Calculations on Cl2 Se2 Zr1 (space group C2/m) with r²SCAN+D3(BJ) yield a formation energy per atom of -1.58 eV/atom.
With LDA, we obtain for Si1 Te8 V4 (space group F-43m) (remark: doubtful: it includes the strain energy of another functional's geometry) a formation energy per atom of -0.27 eV/atom.
With RPA@r²SCAN, we obtain for CaF2-type PtAl2 a formation energy per atom of -0.90 eV/atom. As measured, PtAl2 (Fm-3m) has a formation enthalpy of -252 kJ/mol (quoted from the de Boer and Pretorius compilations).
Calculations on Cd3MgO4 (space group Pmmm) with r²SCAN yield a formation energy per atom of -1.63 eV/atom.
With r²SCAN, we obtain for Li2 Mg1 Se4 Sn1 (space group I-4) a formation energy per atom of -1.10 eV/atom.
With LDA, we obtain for YTiPt (space group P4/nmm) a formation energy per atom of -0.83 eV/atom.
With PET-OMat-S (machine-learned potential), we obtain for Co3 S4 V1 (space group P-43m) a formation energy per atom of -0.54 eV/atom.
Calculations on Be5 S1 Te4 (space group Imm2) with MACE-MPA-0 (machine-learned potential) yield a formation energy per atom of -0.46 eV/atom.
Calculations on K1 Li1 S1 (space group P6_3/mmc) with MS2 (remark: doubtful: it includes the strain energy of another functional's geometry) yield a formation energy per atom of -1.31 eV/atom.
With r²SCAN, we obtain for Al1 Li1 O6 Pb1 Sn1 (space group R3) a formation energy per atom of -2.01 eV/atom.
With PET-MAD-S 1.6+D3(BJ) (machine-learned potential), we obtain for Cl5 Cs2 I1 Sn1 (space group I4mm) a formation energy per atom of -1.77 eV/atom.
Calculations on Ga2 K1 Na1 Si2 (space group P4mm) with r²SCAN yield a formation energy per atom of -0.07 eV/atom.